crystal	symmetry	case	experiment	method	remark	result
clean RuAl(110)	-	surface Al atom (bonded to 6 Ru and 3 Al, and to C and Co of the adsorbate; 0.1 Å below the adsorbate-free surface's top heavy atom) beside reacted Co(CO)3(NO) (split into C2CoNO3 (on Al and Ru) and CO (on Ru)), θ = 1.00 nm⁻²	-	r²SCAN ΔSCF on r²SCAN+rVV10 geometries	its lab check passed, but had no case like this; other products may be lower	binding energy offset of the aluminum 2p3/2 photoemission peak from the substrate's own peak 0.40 eV; Al 2p3/2 initial-state shift vs. the substrate line 0.52 eV; Al 2p3/2 final-state shift vs. the substrate line -0.12 eV
the gas-phase dissociative ionization e⁻ + WCl(NH2) → W(NH2) + Cl⁺ + 2 e⁻	-	-	-	PBE0-D3(BJ)//ωB97X-D3(BJ)	not checked against measurements; a ground state's spin is unsure	thermodynamic threshold (T = 0 K) 17.81 eV
clean (0001) facet of Ru	-	reaction Hf(OtBu)4 → Hf(OtBu)3* + OtBu* (Hf(OtBu)4 = tetrakis(tert-butoxo)hafnium) at a full inhibitor layer of butanethiol (bound by BuSH → C4H9S* + ½ H2; 5.7 per nm²), A = 1.57 nm², P = 10 Pa	-	transition-state theory on rev-vdW-DF2//r²SCAN+rVV10	not checked against measurements; a surface atom is drawn up, over an unknown barrier; from a constrained structure, not a true saddle; with estimated vibrations	log10 of the rate constant from the adsorbed state in s⁻¹ at 250 °C -81.5
gas-phase reaction RuO4 + HOSiH2OSiH2OH → RuO3(OSiH2OSiH2OH)(OH)	-	second reactant: a molecular model of a pair of neighbouring silanols; surface modeled: silica	-	ωB97X-D3(BJ) (ωB97X-V for some structures)	the new group bends back onto the metal, which a surface may not allow; a species has a lower, rearranged form	ΔS of reaction at 1 bar and 298 K -180.3 J/(mol K); ΔZPE_rxn 7.4 kJ/mol
isolated Mo adatom on Mo(110) with 0.25 ML of Cu substituted into the surface layer	-	-	-	r²SCAN+rVV10	the added element's arrangement is assumed	minimum adatom–Mo distance in the ground-state adsorption geometry 2.33 angstrom; z_ad − z_top(clean) at the lowest-energy site 1.79 angstrom; Bader charge q in the most favorable site -0.06 e; absolute value of the Hirshfeld-projected spin moment on the adatom, most stable site 0.00 μ_B
gaseous C6F6⁻	-	doublet, anion of: hexafluorobenzene	-	ωB97X-D3(BJ)	-	zero-point energy 1.310 eV
amorphous SiO2 with 4.1 OH/nm²	-	reaction O-H* + (O)2SiCl2* → (O)3SiCl* + HCl (later ligand exchange; following O-H* + SiCl4 → O-SiCl3* + HCl and then O-H* + O-SiCl3* → (O)2SiCl2* + HCl; the grafted Si is bonded to two O of the surface), 1.45 nm² surface cell	-	r²SCAN+rVV10	not checked against measurements; may be largely strain; one patch of a glass that a learned potential made	E_rxn to fully separated products 1.07 eV; ΔE_rxn (adsorbed products, before desorption) 0.80 eV; desorption energy of the volatile product 0.28 eV
gas-phase reaction Co2Cl4 → 2 CoCl2	-	-	-	optB88-vdW//PBE0-D3(BJ)	not checked against measurements; a ground state's spin is unsure	ΔH_d at 298 K (dissociation) 112.7 kJ/mol
amorphous Al2O3 with 7.2 OH/nm²	-	inhibitor layer of iodoethane (bound by EtI + H* → C2H5* + HI), 1.11 nm² supercell	-	ωB97M-V//r²SCAN+rVV10	r2SCAN+rVV10 missed its lab check on layers' densities and losses; one patch of a glass that a learned potential made; the full layer is unfavourable at 200 °C and 100 Pa; the slab has a lower form	reaction energy per molecule for raising the grafting density from 3.6 to 4.5 nm⁻² 0.46 eV; reaction energy per molecule for raising the grafting density from 4.5 to 5.4 nm⁻² 0.77 eV
Al(N(CH3)2)(iPr-amd) adsorbed on Al/Co-terminated CoAl(110)	-	iPr-amd: N,N'-diisopropylacetamidinate	-	rev-vdW-DF2	-	net Bader charge of the adsorbate 0.39 e; work-function difference between the surface with and without the adsorbate, one adsorbate per 1.6 nm² -1.17 eV; upper end of the adsorbate's harmonic vibrational spectrum 3076 cm-1
amorphous InGaZnO4 of low density (5.53 g/cm³)	-	O atom (bonded to 2 In, 1 Ga and 1 Zn; 3.20 Å from the defect) at an O vacancy (charge 0; the missing O was bonded to 1 In, 1 Ga and 1 Zn; nearest metals Ga at 1.5 Å, Zn at 1.7 Å, In at 2.1 Å, Ga at 2.8 Å and Ga at 3.3 Å)	-	HSE06 on r²SCAN geometries	such values missed their lab check; a learned potential made the glass	nuclear quadrupole coupling constant C_Q of ¹⁷O -2.01 MHz
isolated neutral Ga–Sr atom pair	-	state: lowest found, energy reference: free atoms	-	scalar-relativistic MP2	not checked against measurements	E_int at R = 2.6 Å 0.280 eV
Mn at the Σ13 (431)[-111] symmetric tilt grain boundary in fcc Cu	-	most stable site, one solute atom per 0.98 nm²	-	r2SCAN meta-GGA	-	shortest Mn-Cu distance from the solute 2.55 angstrom; q_Bader of the Mn solute 0.79 e; Hirshfeld spin moment of the Mn solute 4.14 μ_B; V_Voronoi of the Mn solute 14.3 Å^3
H interstitial in amorphous In-Zn-O (In:Zn = 1:2)	-	Fermi level at the conduction band edge, relative to ½H2	-	HSE06 (relaxed in HSE06)	a learned potential made the glass; the activation energy is too high, to judge by measurements	SD over samples of E_f,min + E_m,LR, q = +1 0.08 eV
Cu2TiAl	Fm-3m	-	-	r2SCAN meta-GGA	not checked against measurements	PDOS_Cu-d(E_F)/ΣPDOS(E_F) 13 %
Si-I	-	H interstitial defect paired with an O interstitial defect (H(i)–O(i)), charge 0, spin 1/2, about Cs symmetry, nucleus: Si with 1 O at 1.65 Å and 3 Si at 2.33 to 2.35 Å, 4.47 Å from the atom with the most spin	-	HSE06 hybrid DFT	this charge is never the stable one; probably depends on the cell's size; the isotropic part lacks core polarization	²⁹Si principal hyperfine coupling constant (smallest in magnitude) -16.9 MHz; middle principal silicon-29 HFC value by magnitude -17.0 MHz; ²⁹Si A-tensor eigenvalue of greatest magnitude -19.0 MHz
Zn(C2H5)* + RhF6* → Zn(C2H5)F* + RhF5* on Rh(111)	-	-	-	r²SCAN+rVV10//rev-vdW-DF2	this method puts whole depositions too far uphill; the energy of spin polarization is rev-vdW-DF2's; the slab's lower magnetic state isn't used	energy of reaction with all species adsorbed separately -1.80 eV
bare, unpassivated NiSi(010) (space group No. 62, Pnma setting, b shortest)	-	surface Si atom (bonded to 4 Ni and Si, and to F of the adsorbate; 0.1 Å above the adsorbate-free surface's top heavy atom) beside reacted BF3 (split into BF2 (on Si) and F (on Si)), θ = 0.89 nm⁻²	-	r²SCAN on r²SCAN+rVV10 geometries	the thin slab distorts; the surface is metastable, as it has a lower form; other products may be lower	initial-state Bader charge of Si (no core hole) 1.07 e; Bader charge of Si with the core hole (hole charge included) 0.42 e
(0001)-oriented β-Si3N4 with 6.0 NH2 and 6.0 NH surface species per nm²	-	band of the antisymmetric N-H stretch of weakly hydrogen-bonded NH2 bonded to Hf and Si (one mode per cell) at the reacting site after the step N-HfCl3* + NH3 → N-HfCl2(NH2)* + HCl (earlier: HfCl4 binds at N-H and loses Cl as HCl), cell area 1.5 nm²	-	r²SCAN+rVV10	such values missed their lab check in r2SCAN+rVV10; the product may have lower forms; rough for a hydrogen-bonded group	Morse-corrected vibrational frequency 3424 cm-1
5-atom silver nucleus on the surface of monolayer WS2	-	most stable three-dimensional or standing geometry	-	r²SCAN+rVV10	the program warned about an electronic state	shortest Ag-Ag distance in the cluster 2.68 angstrom; d_min(S_surf) 2.61 angstrom; Bader charge transfer from the cluster to the support (positive when the cluster loses electrons) 0.50 e; Hirshfeld net spin population N↑ − N↓ of the cluster 0.5 μ_B; cluster–support adhesion energy, E_adh (gas-phase cluster fixed in the adsorbed geometry as reference, positive for binding) 2.31 eV
beta-Ga2O3	C2/m	interstitial Pd, with the pure elements as reservoirs	-	r²SCAN with HSE06 band edges	a lower state may be missing; not checked against measurements	energy of defect formation with the Fermi level at the gap centre 3.70 eV; equilibrium charge state for a mid-gap Fermi level 1 e
Li2AgAl	F-43m	-	a = 6.35 Å	RPBE	-	a 6.387 angstrom
AlN	P6_3mc	30° Shockley partial on (0001), Burgers vector 1/3⟨1-100⟩, line along ⟨11-20⟩, glide plane (0001), core structure: shuffle set, without the glide set's core column, dipole array with cores 14 Å apart	-	r2SCAN meta-GGA	not checked against measurements	min. bond angle (Al core) 101 degrees; widest bond angle at the aluminum core 119 degrees; (ΔV/V_bulk)_min of the atomic Voronoi cells at the Al core -2.6 %; most positive relative deviation of an atom's Voronoi cell volume from its bulk value at the Al core 31.3 %
fluorinated monoclinic HfO2(001), with 7.6 bridging F per nm²	-	etch step *HfF2 + *O + HF(g) + H2O(g) → *HfF2-F + *O-H + H2O(g) (HF splitting its H-F bond over HfF2 and O, with H2O as the proton's relay), 1.06 nm² surface cell	-	r²SCAN+rVV10	the surface is metastable, as it has a lower form	ZPVE correction to the pre-reaction co-adsorption energy of both molecules 0.18 eV; zero-point vibrational energy correction to the overall reaction energy, separated reactants to separated products 0.10 eV
wurtzite AlN alloyed with Gd at 8.33% of the cation sites	-	(0001) film, 0% epitaxial strain, one Al44Gd4N48 SQS supercell, single-domain state	-	DFT-LDA	not checked against measurements	C11 346 GPa; C12 143 GPa; C13 120 GPa; C33 321 GPa; C44 101 GPa
OH-covered 4H-SiC(0001) (one OH on each outermost Si)	-	etch step (*C)3Si(OH) + H2O(g) → (*C)2Si(OH)2 + *CH (H2O breaking the Si-C back bond), 0.98 nm² surface cell	-	r²SCAN+rVV10	this method missed its lab check on barriers; a higher saddle may lie on the way; on the hexagonally stacked one of this polytype's two terraces; the saddle covers only a later part of the step	energy barrier from the adsorbed reactants to the transition state 3.44 eV; E_TS (relative to separated reactants) 2.95 eV
lone nickel adatom on suspended monolayer 1H-MoTe2 with one oxygen dopant replacing an Te atom of the upper face	-	-	-	HSE06+rVV10 on r²SCAN+rVV10 geometries	not checked against measurements	top-to-bottom penetration barrier (E_b) from the as-landed adsorbed state 0.59 eV; energy barrier for penetration through the sheet from below, measured from the landing site 0.73 eV
H-terminated Ge(100)-(2×1) (one H per dimer atom)	-	band of the antisymmetric N-C stretch of CH3 bonded to N (mixed with the skeletal bend at Ge bonded to three Ge and N; rock of CH3 bonded to N; one mode per cell) at the reacting site after the step Ge-H* + SiMe3(NMe2) → Ge-NMe2* + SiHMe3, cell area 1.3 nm²	-	rev-vdW-DF2	the product may have lower forms	wave number (harmonic) 1156 cm-1
CH3CHCH* dissociation to CH3CCH* and H* on the Mo/N termination of β-Mo2N(001)	-	-	-	harmonic transition-state theory on optB88-vdW//rev-vdW-DF2	the same calculation in rev-vdW-DF2 missed its lab check on barriers	log10 of the forward rate constant in s⁻¹ at 200 °C 10.6; log10 of the forward rate constant in s⁻¹ at 300 °C 11.1; log10 of the forward rate constant in s⁻¹ at 400 °C 11.4; log10 of the reverse rate constant in s⁻¹ at 300 °C, per site at unit coverages 8.8
gas-phase reaction Ti(SiH3)(OMe)3 → Ti(OMe)3 + SiH3	-	-	-	a collision-limit estimate on CCSD(T)//PBE0-D3(BJ)	not checked against measurements	log10 of an upper bound on the high-pressure rate constant in s⁻¹ at 200 °C -3.0; log10 of an upper bound on the high-pressure rate constant in s⁻¹ at 300 °C 1.1; log10 of an upper bound on the high-pressure rate constant in s⁻¹ at 400 °C 3.9
gaseous InH3(OH2)	-	name: aquatrihydridoindium	-	r²SCAN-D4//ωB97X-D3(BJ)	not checked against measurements	VIE 9.62 eV; IP_ad (cation is a complex of weakly interacting fragments) 8.70 eV; adiabatic EA (anion relaxes to weakly associated fragments) 0.60 eV; vertical photodetachment energy of the anion (loosely associated fragments) 1.76 eV
wet-etch step in which NH3 in water breaks the Al-N bond of the AlN cluster model Al(OH)2(H2O)-NHAl(OH)2(H2O)	-	3 added explicit waters, c(etchant) = 1 mol/L, via initial addition of the new group to the metal	-	r²SCAN-D4/SMD//B3LYP-D4	this method missed its lab check; includes the metal's uptake of water; the metal may hold too few waters; forms with a further bridge, which can be much lower, were left out	Gibbs energy change ΔG for forming the prereaction complex from the separated reactants at 25 °C -27.9 kJ/mol; relative Gibbs energy of TS1 (Al-N formation, 25 °C, separated reactants taken as zero) 12.6 kJ/mol; free energy at 25 °C of the intermediate with the bond unbroken and a new non-aqua ligand on the metal centre, relative to the isolated reactants -11.7 kJ/mol; Gibbs free energy of TS2 (Al–N bond cleavage) relative to the separated reactants at 25 °C 35.6 kJ/mol; product-complex free energy at 25 °C, referenced to the free reactants -39.4 kJ/mol